Computed values

According to PET-OMat-S (machine-learned potential), Fe in Fm3̄m has an average volume per atom of 10.3 Å³ per atom. Measurements on Fe (Im-3m) find a volume of 11.64 Å³/atom (10 K, diffraction). At the PET-OMat-S (machine-learned potential) level, Al2 In1 N3 in P3̄m1 shows an average volume per atom of 9.9 Å³ per atom. According to PET-OMAD-S+D3(BJ) (machine-learned potential), Sb2 Se3 in Pnma has an average volume per atom of 24.6 Å³ per atom. Experiment gives it a volume of 26.92 Å³/atom (diffraction). At the DFT (PBEsol) level, Ag1 In1 Se2 in P4/nmm ((001) plane strained biaxially by -1.5%) shows an average volume per atom of 21.9 Å³ per atom. Experiment gives unstrained Ag1 In1 Se2 (I-42d) a volume of 27.27 Å³/atom (diffraction). At the MACE-MPA-0 (machine-learned potential) level, As2 Ga5 P2 Sb1 in Cm ((001) plane strained biaxially by -3%) shows an average volume per atom of 22.7 Å³ per atom. At the SevenNet-0 (machine-learned potential) level, Co3 Ni1 Si4 in R3 (uniaxially strained by +1.5% along [11̄00]) shows an average volume per atom of 11.1 Å³ per atom. According to MACE-MPA-0 (machine-learned potential), C3 Nb2 Ta1 in Immm ((100) plane strained biaxially by -1.2%) has an average volume per atom of 11.2 Å³ per atom. At the PBE+rVV10L level, C3 N3 Nb2 Ta4 in P6̄2m shows an average volume per atom of 11.2 Å³ per atom. According to PBE+D3(BJ), Al4 S3 Se1 in P3̄m1 (ordering with P3̄m1 symmetry, 0% of pairs unlike) has an average volume per atom of 22.2 Å³ per atom. According to DFT (PBEsol), Al1 O3 Sc1 in Cm ((100) plane strained biaxially by +0.75%) has an average volume per atom of 11.2 Å³ per atom. Experimentally, unstrained Al1 O3 Sc1 (Pnma) has a volume of 9.30 Å³/atom (diffraction). At the DFT (PBE) level, Cd1 Mg1 Na2 in P6₃/mmc (uniaxially strained by +3% along [11̄00]) shows an average volume per atom of 28.6 Å³ per atom. At the DFT (r2SCAN) level, Sr3HfMn2O9 in P4mm (-1.5% biaxial strain in the (001) plane) shows an average volume per atom of 11.9 Å³ per atom. According to DFT (PBE), rutile TiO2 in P42/mnm has an average volume per atom of 10.7 Å³ per atom. Experimentally, TiO2 (P42/mnm) has a volume of 10.41 Å³/atom (diffraction). According to DFT (PBE), SnP3 in R-3m (+1.5% uniaxial strain along [0001]) has an average volume per atom of 21.8 Å³ per atom. In experiments on unstrained SnP3 (R-3m), the volume is 20.65 Å³/atom (diffraction). According to r²SCAN+D3(BJ)-ATM, Mo1 Se4 W1 in P6̄m2 has an average volume per atom of 20.8 Å³ per atom. At the PBE+U level, Cr1 Ni1 O6 Pr2 in P2₁/c shows an average volume per atom of 12.0 Å³ per atom. According to DFT (PBE), Hf2 Li6 O7 in C2/c ((001) plane strained biaxially by -1.5%) has an average volume per atom of 10.2 Å³ per atom. At the DFT (PBEsol) level, tetragonal WO₃ in P4/ncc ((001) plane strained biaxially by +2.4%) shows an average volume per atom of 14.1 Å³ per atom. Experimentally, unstrained WO3 (P4/ncc) has a volume of 13.74 Å³/atom (diffraction). According to DFT (PBEsol), SrZn2Ge2 in I4/mmm (at 0.5 GPa) has an average volume per atom of 19.8 Å³ per atom. At the MACE-MPA-0 (machine-learned potential) level, 15R-SiC in R3m shows an average volume per atom of 10.6 Å³ per atom. In the lab, SiC (P3m1) shows a volume of 10.35 Å³/atom (diffraction). According to DFT (PBE), MgZnNI in R3m has an average volume per atom of 17.6 Å³ per atom. According to PET-OMat-S (machine-learned potential), C1 Hf1 Mo1 N1 in P3m1 has an average volume per atom of 11.0 Å³ per atom. At the PET-OMat-S (machine-learned potential) level, Sn2GeSeTe2 in P-3m1 shows an average volume per atom of 29.1 Å³ per atom. According to DFT (PBE), Mg1 Pb1 Se2 in P3m1 (at 2 GPa) has an average volume per atom of 31.2 Å³ per atom.